Simulation summary

Formula  Symmetry  Case  expt.  Functional  Result
tetragonal W3FeCo4  #139  -  -  DFT (PBEsol)  mean density of states in a window of roughly ±0.4 eV centred on EF 0.855 states/eV per atom; Voigt–Reuss–Hill shear modulus 137.8 GPa; Young's modulus (Voigt–Reuss–Hill average) 356.9 GPa; ω_max(Γ) of the simulation cell 271.3 cm⁻¹; maximum site-projected spin moment 1.849 μ_B; νH 0.295
tetragonal BeGa2Te4  #82  +2% biaxial strain in the (001) plane  -  GLLB-SC  calculated smallest direct gap 1.743 eV
monoclinic Pb3Sn2ZnS6  #12  -  -  PET-OMAD-S (machine-learned potential)  Voigt–Reuss–Hill shear modulus 22.56 GPa; Young's modulus (Voigt–Reuss–Hill average) 58.46 GPa; νH 0.295; longitudinal sound velocity vl (polycrystalline) 3.434 km s⁻¹; polycrystalline transverse sound velocity 1.850 km s⁻¹; Debye temperature from elastic constants 214.8 K
hexagonal LiAgGe2  #187  -  -  WC  atomic volume 31.6 Å³/atom
tetragonal HfSe2  #137  -  -  TASK  hole conductivity effective mass (directional harmonic mean) 0.372 m_e
trigonal MoMnGaC  #164  -  -  PET-OMat-S (machine-learned potential)  atomic volume 12.3 Å³/atom
SrAl2ZrO6  R32  -  -  GW (G0W0@r2SCAN)  calculated energy band gap 5.43 eV
tetragonal V4Pt5Pd  #123  -  -  PET-MAD-S 1.6 (machine-learned potential)  elastic stiffness coefficient c44 110.6 GPa; νH 0.296; longitudinal sound velocity vl (polycrystalline) 4.934 km s⁻¹; polycrystalline transverse sound velocity 2.655 km s⁻¹; Debye temperature from elastic constants 364.2 K
orthorhombic NaAu3ZrSe2S2  #35  -  -  vdW-DF-cx  ΔHf -0.58 eV/atom
tetragonal Te  #76  -  Te (P3121): volume = 33.94 Å³/atom (diffraction)  rev-vdW-DF2  atomic volume 33.4 Å³/atom
Nb3RuMo4  P4/mmm  -  -  MACE-MPA-0 (machine-learned potential)  bulk modulus B0 268 GPa
V3Co2  P4/mmm  -  -  DFT (PBEsol)  atomic volume 11.8 Å³/atom
monoclinic ZrTi5Sn2O  #8  -  -  PBEsol+DMFT  largest long-lived d-shell local moment in the paramagnetic state 0.312 μ_B; largest instantaneous d-electron local moment 1.670 μ_B; quasiparticle mass renormalization 1.321
Al2TaC2  C2/m  Immm order  -  TASK  mean density of states in a window of roughly ±0.4 eV centred on EF 0.310 states/eV per atom
CuGaTeS  Cc  -2% biaxial strain in the (001) plane  -  r2SCAN meta-GGA  energy relative to the unstrained structure 5.033 meV atom⁻¹; average in-plane stress (tensile positive) -1.777 GPa
PbSe  Pm-3m  -  PbSe (Fm-3m): volume = 28.67 Å³/atom (298 K, diffraction)  SevenNet-l3i5 (machine-learned potential)  atomic volume 26.9 Å³/atom
hexagonal Fe6CoNi  #187  -  -  DFT-LDA  mean density of states in a window of roughly ±0.2 eV centred on EF 1.461 states/eV per atom; maximum site-projected spin moment 2.480 μ_B
tetragonal Cu6NbVTe8  #115  -  -  r2SCAN meta-GGA  ΔHf -0.34 eV/atom
orthorhombic Co5Ti6  #71  on the lattice of Co5Al6  -  PET-OMat-S (machine-learned potential)  bulk modulus B0 227 GPa
cubic CoIr3  #221  -1.2% biaxial strain in the (001) plane  -  r2SCAN+rVV10  mean density of states in a window of roughly ±0.2 eV centred on EF 1.333 states/eV per atom; mean Fermi speed 4.205 10⁵ m/s; energy relative to the unstrained structure 7.681 meV atom⁻¹; average in-plane stress (tensile positive) -7.735 GPa
cubic MoCr4In  #216  -  -  DFT (PBEsol)  atomic volume 13.2 Å³/atom
Cs2ThCl6  Fm-3m  -  -  HSE06 hybrid DFT  average electron effective mass 1.55 m_e
trigonal Mo2W2S5Te3  #156  -  -  rVV10  ΔHf -0.56 eV/atom
TbPtAs  F-43m  -  -  optPBE-vdW  mean density of states in a window of roughly ±0.4 eV centred on EF 1.648 states/eV per atom; spin polarisation near the Fermi level -94.79 %; maximum site-projected spin moment 5.779 μ_B